Computed values

- cubic TaNi7 [Fm-3m, cubic], -3% uniaxial strain along [110]: r²SCAN (remark: doubtful) magnetic moment 0.3 μB per atom
- tetragonal TiCo2Sn [P4/mmm, tetragonal], +1% biaxial strain in the (001) plane, other dimensions held: LDA magnetic moment 0.3 μB per atom; vs experimental value: unstrained TiCo2Sn (Fm-3m): saturation moment per atom = 0.49 μB
- trigonal KYFeCl6 [P312, trigonal]: TPSS magnetic moment 0.4 μB per atom
- tetrataenite (NiFe), +3.38% shear strain between [100] and [001]: OFR2 magnetic moment 1.6 μB per atom; vs experimental value: unstrained Fe0.5Ni0.5 (alloy, Fm-3m): saturation moment per atom = 1.56 μB (single crystal, 300 K, disordered, volume magnetization)
- monoclinic Fe2Co5Ni5 [C2/m, monoclinic], +1% biaxial strain in the (010) plane, other dimensions held: PBEsol magnetic moment 1.4 μB per atom
- rhombohedral TiMnO3 [R3c, rhombohedral], at 7.5 GPa: LDA+U magnetic moment 0.0 μB per atom
- tetragonal TaCo5Zn4 [P4/mmm, tetragonal]: PBEsol+SOC magnetic moment 0.3 μB per atom
- rhombohedral CsFeF6 [R-3m, rhombohedral]: PBEsol magnetic moment 0.4 μB per atom
- FeH3 [Pm-3m]: WC magnetic moment 0.1 μB per atom
- orthorhombic CoFe5 [Amm2, orthorhombic]: HSE06 magnetic moment 2.6 μB per atom
- hexagonal MnCoGe [P-62m, hexagonal]: r²SCAN (remark: doubtful: it relaxed to a cell whose proportions differ from the given one's by over 8%) magnetic moment 1.6 μB per atom; vs experimental value: MnCoGe (Pnma): net moment = 1.38 μB/atom
- FeCu3C6N6 [P-31m]: vdW-DF2 magnetic moment 0.1 μB per atom
- tetragonal CaFeIrGe2 [I-4m2, tetragonal]: PBEsol+SOC magnetic moment 0.2 μB per atom
- orthorhombic Pt2Ni [Immm, orthorhombic], spins alternating (001) planes: PBEsol magnetic moment 0.0 μB per atom
- Ta3Co3Cu4 [P3m1]: optPBE-vdW magnetic moment 0.4 μB per atom
- rhombohedral Pt3Mn4 [R3, rhombohedral]: HSE12s (remark: not the ground state) magnetic moment 2.7 μB per atom